Formula	Space group	Case	measured	Theory	Volume [Å³/atom]
YbAuZn	P63/mmc, no. 194	-	-	DFT-PBE	21.5
B4Se3S3I2	P63/m, no. 176	NM calculation	-	r²SCAN+rVV10	26.4
VMo2C3	P63/mmc, no. 194	-	-	DFT-PBE	9.9
Na3GaP2	I-42d, no. 122	-	-	DFT-r2SCAN	21.1
CsRa2Br5	I4/mcm	-	-	r²SCAN+rVV10	38.2
CsPd2AuSe4	Cmmm, no. 65	-	-	HSEsol	30.6
SrMg2Mo3O12	R-3c, no. 167	-	-	r²SCAN+U	16.8
LaGdCoAlO6	Pm	-	-	r²SCAN+U	10.8
La2Zn17	R-3m, no. 166	-	volume = 16.89 Å³/atom (diffraction)	DFT-PBE	16.9
CoZr4N4	Cmcm	-	-	DFT-r2SCAN	12.3
NiFe2Se3	Pmmn, no. 59	-	-	DFT-PBEsol	18.0
CsPbInSe3	Cmcm, no. 63	-	-	DFT-PBE	36.7
CrFeBe4	F-43m, no. 216	-	-	DFT-r2SCAN	9.0
Dy4Au9In3	Pm-3m, no. 221	NM calculation	-	DFT-PBE	21.1
TmAu	Cmcm, no. 63	-	TmAu (Pm-3m): volume = 21.73 Å³/atom (diffraction)	DFT-PBE	23.1
LiCuF4	P21212, no. 18	-	-	DFT-r2SCAN	10.1
Be2CoMnO4	Pc	-	-	r²SCAN+U	9.3
K7AsTe2	P63/mmc, no. 194	-	-	DFT-PBE	43.5
calcite calcium carbonate	-	-	volume = 12.27 Å³/atom (diffraction)	DFT-r2SCAN	12.2
Zr3N3I2Cl2	P1, no. 1	-	-	r²SCAN+rVV10	22.9
YHfSbO6	P312, no. 149	-	-	DFT-r2SCAN	13.2
SmInSn2	P4/mmm	-	-	DFT-r2SCAN	26.0
Hf2CN	I41/amd, no. 141	-	-	DFT-r2SCAN	12.1
Cs5At4Cl	P4/m, no. 83	NM calculation	-	r²SCAN+rVV10	46.8